How well do first-principles methods describe Nb7Fe3B8 (P6/mmm)?

### Debye temperature
| source | value | notes |
|---|---|---|
| r2SCAN | 726 K | calculated |
| expt. | 688 K | hexagonal Nb7Fe3B8 type, ceramic, calorimetric, relaxation calorimetry |

### Volume
| source | value | notes |
|---|---|---|
| r2SCAN | 11.04 Å³/atom | calculated |
| PBE | 11.03 Å³/atom | calculated |
| expt. | 11.01 Å³/atom | 295 K, diffraction |